According to DFT (LDA), a Ni-on-Co substitution in FeCoB2 (space group Amm2) (with 25% nickel and +2% equibiaxial strain parallel to (100) in the ordered crystal's frame) has an electronic density of states near the Fermi level (within about 0.4 eV) of 0.605 states/eV per atom, a spin polarisation in the vicinity of the Fermi level of -21.58 %, a total spin magnetic moment of the cell of 3.501 μ_B and a maximum spin magnetic moment on a single atom of 1.109 μ_B.
According to MACE-MPA-0 (machine-learned potential), alpha-TeO2 (space group P41212) has a volume of 16 Å³ per atom. Experiment gives TeO2 (P41212) a volume of 14.70 Å³/atom (diffraction).
At the DFT-r2SCAN level, neutral vanadium on the Zn site in Zn2V3O8 (space group C2/m) (26 atoms/cell) shows a mean outward relaxation of the nearest neighbours around the defect of -0.128 Å and a maximum displacement of a host atom from its unrelaxed position of 0.159 Å.
At the HSE06+D3 level, a nanosheet of SiS (space group Cmc21) (2-layer stack) shows a calculated energy band gap of 1.0 eV.
At the PET-OMat-S (machine-learned potential) level, YNi2Zn4 (space group I4/mmm) shows an E_f of -0.3 eV per atom.
At the EV93 level, the (100) surface of ZrTi3N4 (space group I4/mmm) (8.6 Å film) shows a work function of 1.9 eV.
At the r2SCAN-L level, Pd3In (space group Pmmn) shows an electronic density of states near the Fermi level (within about 0.4 eV) of 0.477 states/eV per atom.
At the DFT-PBEsol level, the (010) face of HgZnSSe (space group Pm) (d_slab = 18.1 Å) shows a surface energy γ of 0.2 J/m^2.